Simulation summary

Formula  Space group  System  Method  Remark  Result  expt.
CoGa4Sc5(110) surface  P4/mmm  6.8 Å film  PBEsol+DMFT  -  max. long-lived d moment (PM state) 0.617 μ_B; max. instantaneous d moment 1.545 μ_B; quasiparticle mass enhancement 1.113  -
KCaBiI6  P312  (11-20) surface, 11.8 Å film  HSE06  -  calculated smallest direct gap 2.772 eV  -
CuOSSc(101) surface  P4/nmm  13.2 Å film  r2SCAN-L  doubtful: it includes the strain energy of another functional's geometry  specific surface energy 0.2 J m⁻²  -
Fe3Si4(010) surface  C2/m  3.6 Å film  PBEsol+DMFT  -  max. long-lived d moment (PM state) 1.708 μ_B; max. instantaneous d moment 2.244 μ_B; quasiparticle mass enhancement 4.027  -
YSc2N3  Pmmn  (100) surface, 6.5 Å film  HISS  -  ionization potential (IP) 3.9 eV  -
Ni7W  P-6m2  -  r2SCAN+rVV10  -  electronic DOS in a window of about ±0.4 eV centered on the Fermi energy 1.206 states/eV per atom  -
Fe2Ni6Pd  -  (001) slab, about 7 Å thick (on the ordered crystal's own axes), with Pt for the outermost Ni  PBEsol+DMFT  -  max. long-lived d moment (PM state) 2.703 μ_B; max. instantaneous d moment 2.882 μ_B  -
S6Sn5(010) surface  C2/m  11.2 Å film  HISS  -  conduction band minimum below the vacuum level 4.2 eV  -
CMgN2(11-20) surface  P63/mmc  6.5 Å film  PBEsol  -  conduction band minimum below the vacuum level 2.2 eV  -
Ge5Si2Sn5  Cm  neutral antisite Si on the Ge sublattice (next to 2 Ge and 2 Sn), 36-atom cell, from the pure elements  r2SCAN+SOC  doubtful: it includes the strain energy of another functional's geometry  formation energy 0.1 eV  -
AuPd3Sn(001) surface  C2/c  9.2 Å film  r2SCAN  -  mean nearest-neighbour (NN) spacing 2.736 Å; height difference between the highest and lowest nuclei in the film 7.170 Å; minimum interatomic distance 2.689 Å  -
wurtzite TeZn  P63mc  Cr-for-Zn substitution, 1 in 18  PBEsol  -  calculated max. energy gap near EF 0.713 eV; calculated E_LUMO − E_HOMO 0.000 eV  TeZn (P63mc): band gap = 2.3 eV (nanostructure, micro-photoluminescence of single nanowires at room temperature)
Ba3GaZn3  P-1  K-for-Ba substitution (7-fold site), 1 in 12  PBEsol  -  electronic DOS in a window of about ±0.4 eV centered on the Fermi energy 0.799 states/eV per atom  -
Ti6Al2C  Fm-3m  (111) surface, 4.7 Å film  PBEsol+DMFT  -  calculated band gap 0.0 eV  -
InB4N4P  R3m  As substituting for P, 25% As  AM05  -  electronic DOS in a window of about ±0.4 eV centered on the Fermi energy 0.145 states/eV per atom  -
O5Pb3Ti  P21  -  SevenNet-0 (machine-learned potential)  -  E_f -1.8 eV atom⁻¹  -
CuKMgS2  P2/c  neutral Mg vacancy, 40-atom cell  PBEsol  -  calculated max. energy gap near EF 2.403 eV; calculated E_LUMO − E_HOMO 0.000 eV  -
Au3Bi2FrRb2  R-3m  P-for-Bi substitution, 1 in 8  PBEsol  -  substitution energy E_sub -0.5 eV  -
PtS6Sn2  C2/m  two-dimensional (2D) nanosheet, 1 layer  r2SCAN+rVV10  -  ionization potential (IP) 6.6 eV  -
Co9MoTa2(0001) surface  P-3m1  18.6 Å film  r2SCAN+rVV10  -  E_vac − EF 5.2 eV  -
Br2F3Tl5(010) surface  C2/m  4.3 Å film  HSE06  doubtful: it includes the strain energy of another functional's geometry  specific surface energy 0.0 J m⁻²  -
Y4ZnAl3  P4/mmm  (110) surface, 7.5 Å film  PBEsol  -  E_vac − EF 3.7 eV  -
FeNi9Pt2  P4/mmm  Ag-for-Pt substitution, 1 in 8  PBEsol  -  substitution energy E_sub 1.0 eV  -
CoFeTa4  I422  -  PBEsol  -  cell volume per atom 15 A^3/atom  -
MgTi(101) surface  P4/nmm  16.4 Å film  HSE06  -  E_vac − EF 3.6 eV  -
Ta5W3(110) surface  P4/mmm  9.1 Å film  HSE06  -  calculated band gap 0.0 eV  -
Fe2MnNi5Pd4  P4/mmm  -  TM  -  electronic DOS in a window of about ±0.4 eV centered on the Fermi energy 0.740 states/eV per atom; spin polarization around the Fermi energy -48.89 %; largest local magnetic moment (spin contribution) 3.408 μ_B  -
InNiRuZr  F-43m  Sc-for-Zr substitution, 1 in 8  r2SCAN+SOC  -  electronic DOS in a window of about ±0.4 eV centered on the Fermi energy 0.620 states/eV per atom  -
Hf2RhAu3  P4mm  (110) surface, 7.4 Å film  r2SCAN+SOC  doubtful: it includes the strain energy of another functional's geometry  specific surface energy 1.5 J m⁻²  -
I3InSn  C2/m  -  r2SCAN+rVV10  doubtful: it includes the strain energy of another functional's geometry  E_f -0.7 eV atom⁻¹  -
F6GaNa3  R-3  neutral F interstitial, 30-atom cell  r2SCAN  -  calculated max. energy gap near EF 5.147 eV; calculated E_LUMO − E_HOMO 1.744 eV  -
ordered Hf0.75Ti0.25S2  R-3m  two-dimensional (2D) nanosheet, 3 layers  LDA  -  conduction band minimum below the vacuum level 5.8 eV  -